crystal & symmetry & system & expt. & method & remark & result \\
\hline
ordered W0.75Mo0.25SSe & P3m1 & +2.4% [1-100] uniaxial strain & - & PBE+D3(BJ) & - & lattice constant a 3.268 Å; lattice constant c 24.83 Å; density 8.006 g/cm³; mean distance to the nearest neighbour 2.460 Å; shortest distance from W to its first shell of neighbours 2.413 Å; longest distance from W to its first shell of neighbours 2.549 Å \\
zinc blende ZnTe & - & +3% biaxial strain parallel to (001), zero out-of-plane strain & unstrained ZnTe (zinc blende, F-43m): highest zone-centre phonon 177 cm⁻¹ (single crystal, 300 K, off-resonance Raman) & MACE-MPA-0 (machine-learned potential) & without LO-TO splitting & top optical phonon 147 cm⁻¹ \\
Li4TaBiV2O12 & R3 & +0.8% biaxial strain parallel to (0001) & - & DFT-PBEsol & - & lattice constant a 5.125 Å; lattice constant c 27.01 Å; density 5.768 g/cm³; mean distance to the nearest neighbour 1.872 Å; shortest distance from Ta to its first shell of neighbours 1.875 Å; longest distance from Ta to its first shell of neighbours 1.875 Å \\
IrBC & P63mc & - & - & PET-OMat-S (machine-learned potential) & without LO-TO splitting & top optical phonon 1083 cm⁻¹ \\
K5NaS3 & P-62m & - & - & DFT (LDA) & - & energy of formation -1.00 eV per atom \\
lanthanum dititanate pyrochlore & - & +2% biaxial strain parallel to (110) & unstrained La2Ti2O7 (monoclinic layered perovskite, P21): density 5.78 g/cm³ (theoretical density from unit cell) & DFT (r2SCAN) & - & density 5.545 g/cm³; mean distance to the nearest neighbour 2.072 Å; shortest distance from La to its first shell of neighbours 2.271 Å; longest distance from La to its first shell of neighbours 2.285 Å; strain normal to the (110) plane -1.451 % \\
RbMnHfF7 & Cmcm & - & - & PBE+U & - & largest spin moment on one atom 4.700 μB \\
Sb2Te3 & - & sheet, -1.5% biaxial strain in its plane & - & DFT (LDA) & - & energy relative to the unstrained cell 3.873 meV/atom; mean in-plane stress, positive in tension -1.373 N/m \\
MgNb2O6 (magnesium niobate) & P42/mnm & - & MgNb2O6 (Pbcn): optical gap 4.2 eV (single crystal, 15 K, optical absorption edge) & hybrid DFT (HSE06) & - & computed smallest direct gap 3.564 eV \\
HfZr2Nb2N5 & I4mm & - & - & SevenNet-l3i5 (machine-learned potential) & without LO-TO splitting & top optical phonon 513 cm⁻¹ \\
ReMoO6 & Pmm2 & -3% [010] uniaxial strain & - & DFT-PBEsol & - & volume 13.3 Å³ per atom \\
Ga2S2Te & I4/mmm & - & - & PET-MAD-S 1.6 (machine-learned potential) & - & elastic constant C11 -14.42 GPa; elastic constant C12 167.2 GPa; elastic constant C13 65.17 GPa; elastic constant C33 94.27 GPa; elastic constant C44 -2.33 GPa \\
ordered Ge0.4Si0.6 & R-3m & - & - & DFT-PBEsol & - & mean electron mass 0.27 electron masses \\
CuF2 & - & sheet, +1.2% biaxial strain in its plane & - & rSCAN & - & hole mass (harmonic mean over directions) 3.153 m_e; largest spin moment on one atom 0.766 μB; energy relative to the unstrained cell -1.411 meV/atom; mean in-plane stress, positive in tension 0.727 N/m \\
Al2NP & P-4m2 & at the lattice parameters of Ga2NP & - & DFT-PBE & - & mean distance to the nearest neighbour 2.146 Å; mean distance from the Al site to its 4 nearest neighbours 2.189 Å \\
ordered W0.75Mo0.25Se2 & P-6m2 & - & - & DFT (LDA) & doubtful: it includes the strain energy of another functional's geometry & energy of formation -0.64 eV per atom \\